DFT results

r2SCAN meta-GGA predicts that MgAg2GeSe4 (I-42m) (on the lattice of MgAg2SnSe4) has a theoretical E_g^dir of 0.505 eV.
DFT-LDA gives Rb2SCl4IBr (I4mm, tetragonal) (remark: doubtful: it relaxed to a cell whose proportions differ from the given one's by over 8%) a theoretical E_g^dir of 0.917 eV.
SOGGA11-X gives Ag2TeI4 (I4/m) a theoretical E_g^dir of 4.070 eV.
r2SCAN meta-GGA predicts that PbMgSSe (P-4m2, tetragonal) has a theoretical E_g^dir of 1.181 eV.
B3PW91 predicts that chalcopyrite AIS (I-42d, tetragonal) (-4.5% equibiaxial strain in (001)) has a theoretical E_g^dir of 1.721 eV. In experiments on unstrained AgInS2 (tetragonal chalcopyrite, I-42d), the band gap is 1.87 eV.
HSE06 hybrid DFT predicts that MgCd2ZnTe4 (R3m) has a theoretical E_g^dir of 1.743 eV and a directional harmonic mean hole mass ⟨1/m_h*⟩⁻¹ of 0.299 m_0.
DSH predicts that LaFBr2 (P6_3/mmc, hexagonal) (-1.5% uniaxial deformation along [11-20]) has a theoretical E_g^dir of 6.450 eV.
evGW0@r2SCAN predicts that CdSiS3 (R-3, rhombohedral) (lattice fixed to that of ZnSiS3) has a theoretical E_g^dir of 2.628 eV.
evGW0@r2SCAN predicts that Ba2SrPbSe4 (P2/m, monoclinic) (+2.25% equibiaxial strain in (001)) has a theoretical E_g^dir of 3.170 eV.
HSE06 hybrid DFT predicts that InSbGeTe4 (R3m) (-1% biaxial strain in the (0001) plane) has a theoretical E_g^dir of 1.032 eV.
MS-PBEl gives Ba2TlIO6 (R3, rhombohedral) (lattice fixed to that of Sr2TlIO6) a theoretical E_g^dir of 2.226 eV.
Hartree-Fock predicts that InSbSe3 (Cmc21) (+1.5% uniaxial strain along [100]) has a theoretical E_g^dir of 6.006 eV. Measurements on unstrained InSbSe3 (Pnma) find a band gap of 0.92 eV (optical measurement).
LDA (VWN) gives CaSnF6 (Fm-3m, cubic) a theoretical E_g^dir of 5.552 eV.
evGW0@r2SCAN predicts that BeCd2Se3 (P3m1, trigonal) has a theoretical E_g^dir of 2.022 eV.
HSE06 hybrid DFT predicts that Ca2Hf3O8 (C2/m, monoclinic) has a theoretical E_g^dir of 5.989 eV.
HSEsol gives Cs2BiOF5 (I4mm, tetragonal) a theoretical E_g^dir of 3.598 eV.
PBE0 predicts that ordered Ge0.2Si0.8 (Imm2, orthorhombic) has a theoretical E_g^dir of 2.020 eV.
HSE06 hybrid DFT predicts that CsRbLiRhBr6 (P3m1, trigonal) ((11-20)-plane biaxial strain: +3%, cell clamped out of plane) has a theoretical E_g^dir of 2.956 eV.
rSCAN gives ordered Ge0.25Si0.75 (P-4m2, tetragonal) (-1.5% equibiaxial strain in (001)) a theoretical E_g^dir of 0.891 eV.
HSE06 hybrid DFT gives Ag2CdGeS4 (I-4, tetragonal) ((001)-plane biaxial strain: +2.25%, cell clamped out of plane) a theoretical E_g^dir of 1.900 eV, a ΔE vs. the undeformed cell of 8.319 meV per atom and a mean in-plane stress (negative in compression) of 2.400 GPa. As measured, unstrained Ag2CdGeS4 (Pna21) has a band gap of 2.32 eV (UV/vis/NIR diffuse reflectance).
SCAN predicts that LiTaOsPb (F-43m, cubic) has a theoretical E_g^dir of 1.701 eV.
HSE06 hybrid DFT gives CdI2-type germanium diiodide (P-3m1, trigonal) (+1.5% equibiaxial strain in (0001)) a theoretical E_g^dir of 2.606 eV. In the lab, unstrained GeI2 (P-3m1) shows a band gap of 2.59 eV (optical measurement).
AM05 predicts that KYTe2 (P-3m1) has a theoretical E_g^dir of 1.756 eV.
MGGAC gives lanthanum diselenide (C2/m, monoclinic) a theoretical E_g^dir of 2.485 eV.